Simulation summary

[DFT (PBEsol)] LiNbO3 [C2/c]: average volume per atom = 11.9 Å3/atom [experimental value: LiNbO3 (R3c): volume = 10.62 Å³/atom (293 K, diffraction)]
[HSEsol] 2H-CuGaO2 [P63/mmc], (11-20) face, 5.9 Å film: calculated bandgap energy = 2.22 eV [experimental value: bulk CuGaO2 (Pna21): band gap = 1.47 eV (powder, diffuse reflectance absorption edge)]
[DFT (PBEsol)] GaAlO3 [P1], neutral O vacancy (site 6 of 6), 30-atom cell: calculated largest eigenvalue gap in the neighborhood of the Fermi level = 2.745 eV, calculated HOMO-LUMO gap = 2.745 eV [experimental value: GaAlO3 (alloy, R-3c): band gap = 6.45 eV (film, XPS energy-loss onset)]
[DFT (PBEsol)] PtPb4 [P4/nbm]: unit-cell parameter a = 6.714 angstrom, c-axis length = 5.886 angstrom, D_calc = 12.81 g/cm³, mean distance to the closest neighbouring atom = 2.897 angstrom, smallest interatomic separation = 2.897 angstrom [experimental value: a = 6.695, c = 6.009 Å (X-ray diffraction)]
[DFT (PBE)] Sn2PbSeTe2 [P3m1], (11-20) surface, 8.8 Å film: E_vac − E_VBM = 4.38 eV
[DFT (PBEsol)] SnCSi4 [P2/c]: D_calc = 3.785 g/cm³, mean distance to the closest neighbouring atom = 2.045 angstrom, unit-cell parameter a = 5.291 angstrom, b = 5.302 angstrom, c-axis length = 8.041 angstrom, lattice angle β of the conventional cell = 109.0 degrees
[SevenNet-0 (machine-learned potential)] cubic BaF2: formation enthalpy = -3.88 eV/atom [experimental value: formation enthalpy = -286.9 kcal/mol (single crystal, 298 K)]
[DFT (PBEsol)] Ga3PAsSb [P3m1], (11-20) face, 8.1 Å film: EA = 4.07 eV
[PET-OMat-S (machine-learned potential)] TiWNi4 [C2/m] (remark: without LO-TO splitting): highest optical phonon frequency at Γ = 272 cm⁻¹
[SevenNet-0 (machine-learned potential)] Pt3ZnO6 [Cmmm]: average volume per atom = 11.7 Å3/atom
[PET-OMAD-S (machine-learned potential)] PbSnSeTe [R3m], neutral Sn vacancy, 28-atom cell, from the pure elements: E_f = 0.92 eV
[DFT-LDA] PtNiGa2 [P4/mmm], (110) face, 6.4 Å film (remark: doubtful: it includes the strain energy of another functional's geometry): γ_surf = 1.27 J m⁻²
[DFT-LDA] alpha-SnSe [Pnma], 2D sheet, 3 layers: hole effective mass (harmonic mean over directions) = 0.207 m₀
[DFT (PBE)] NaY2ScS4 [C2/m], (010) face, 5.8 Å film: average DOS within approximately ±0.2 eV of the Fermi level = 0.514 states/eV per atom
[AM05] rocksalt TiN [Fm-3m], (001) face, 8.4 Å film: calculated bandgap energy = 0.00 eV [experimental value: bulk TiN (rock-salt (B1), Fm-3m): band gap = 0 eV (a metal, no gap)]
[AM05] zinc-blende GaAs [F-43m], (110) surface, 16.0 Å film: γ_surf = 0.66 J m⁻² [experimental value: surface energy = 0.87 J/m² ((110) face, fracture energy, fracture experiments)]